Computed values

[DFT-HSE06] H-type lanthanum pyrosilicate [P-1], ε_[010] = -1.6%, uniaxial: calculated minimum direct band gap = 6.940 eV
[PET-OMat-S (machine-learned potential)] EuMg2La [Fm-3m]: volume per atom = 32 A^3/atom
[DD-r2SCANH] tetragonal CaZrNb2O8 [I-4m2]: onset of the high-absorption region (α ≥ 10/μm) = 6.611 eV, reflectance (589 nm) = 10.63 %, 589 nm refractive index = 1.968, 589 nm extinction coefficient = 0.000, 193 nm refractive index = 2.608, 193 nm extinction coefficient = 0.078
[DFT-PBEsol] rhombohedral Ti2Co3Ir [R-3m], shear strain of +1.12% between the [11-20] and [0001] directions: average DOS within approximately ±0.2 eV of the Fermi level = 1.373 states/eV per atom, strain energy per atom = 0.587 meV per atom, τ = 1.327 GPa
[r2SCAN+rVV10] Ti5Te4 [I4/m] (remark: doubtful: the average over energy may be far from the value at the Fermi level itself, and can even change the other way): average DOS within approximately ±0.2 eV of the Fermi level = 0.724 states/eV per atom
[DFT-r2SCAN] rhombohedral CoPt [R-3m], under 9 GPa: volume per atom = 13 A^3/atom [lab value: CoPt (P4/mmm) at ambient pressure: volume 13.34 Å³/atom (diffraction)]
[OFR2] orthorhombic titanium(II) chloride [Fmm2], (010) biaxial strain, ε = +0.5%: calculated minimum direct band gap = 1.105 eV
[DFT-HSE06] hexagonal Rh2B3 [P63/mmc]: volume per atom = 10 A^3/atom
[DFT-PBEsol] tetragonal In4GaN5 [I4/m]: volume per atom = 12 A^3/atom
[PBEsol+DMFT] hexagonal Cu2VGaO4 [P-6m2]: largest persistent d-electron local moment in the paramagnet = 1.898 Bohr magnetons, max. d-shell μ_inst = 2.141 Bohr magnetons
[r2SCAN+rVV10] Nb4MnCrB4 [P4/m]: calculated energy band gap = 0.0 eV
[r2SCAN50] hexagonal LaCmBr3Cl3 [P-6], ε_[11-20] = +3%, uniaxial: largest local spin magnetic moment μ_spin = 6.655 Bohr magnetons